DFT (PBEsol) gives a 2D sheet of As$_2$Te$_2$Se an ionization energy of 5.0 eV.

DFT (PBEsol) predicts that RbAu5 (P6/mmm) has a ΔH$_f$ of -0.1 eV atom⁻¹.

PBE+D3(BJ) predicts that zinc chloride (P4$_2$/nmc) has a volume per atom of 24 Å3/atom. Experiment gives ZnCl2 (P21/c) a volume of 25.33 Å³/atom (diffraction).

SevenNet-0 (machine-learned potential) gives NiAgCu$_2$In$_2$ (P-6m2) a lowest q = 0 optical phonon frequency ν$_{opt}$ (minus sign if imaginary) of -61.92 cm-1.

DFT (PBE) predicts that HfWSn2O8 (Pmmm) has an average DOS within approximately ±0.4 eV of the Fermi level of 0.298 states/eV per atom.

DFT (PBE) gives PbPt$_3$S$_4$ (Pmmm) an average DOS within approximately ±0.2 eV of the Fermi level of 0.402 states/eV per atom.

B3LYP predicts that Sc$_2$TaVO$_8$ (I-4) has a calculated E$_g$ (direct) of 4.361 eV.

DFT-LDA predicts that MnFeCo3Pd3 (Pmmm) has a ρ$_{calc}$ of 10.57 g/cm3, a mean NN distance of 2.510 Å, an a of 3.612 Å, a cell length b of 3.642 Å, a cell parameter along the c axis of 7.247 Å and a Pd-site bond length averaged over the 12 nearest neighbours of 2.578 Å.

TASK gives Sn$_3$Pb$_5$Se$_7$Te (Pm) (remark: doubtful) a hole effective mass (harmonic mean over directions) of 0.118 m0.

MACE-MPA-0 (machine-learned potential) predicts that NiAgCu$_2$ (R-3m) has a Hill-averaged shear modulus G$_H$ of 44.02 GPa, a VRH Young's modulus of 118.0 GPa, a single-crystal elastic constant C11 of 200.1 GPa, a single-crystal elastic constant C12 of 96.79 GPa, a single-crystal elastic constant C13 of 76.83 GPa and a single-crystal elastic constant C33 of 207.7 GPa.

DFT (PBE) predicts that fcc cobalt has a compression modulus of 210 GPa. In experiments on it, the bulk modulus is 182 GPa (300 K).

DFT (PBE) gives Hf$_2$Nb (P-3m1) a ΔH$_f$ of 0.2 eV atom⁻¹.

vdW-DF-C09 predicts that Mg3CdO4 (C2/m) has a hole effective mass (harmonic mean over directions) of 1.216 m0.

PET-OMat-S (machine-learned potential) predicts that KAgBr2 (P-3m1) (at 2 GPa) has a volume per atom of 28 Å3/atom.

AM05 predicts that NaFeO2 (C2/m) (+2.4% biaxial strain in the (100) plane) has a maximum spin magnetic moment on a single atom of 3.822 μB. Experiment gives unstrained NaFeO2 (β, Pna21) an ordered moment of 4.2 μB (for Fe, 290 K).

DFT (PBE) predicts that Ta$_2$Mo$_3$CN$_4$ (P3m1) has a volume per atom of 11 Å3/atom.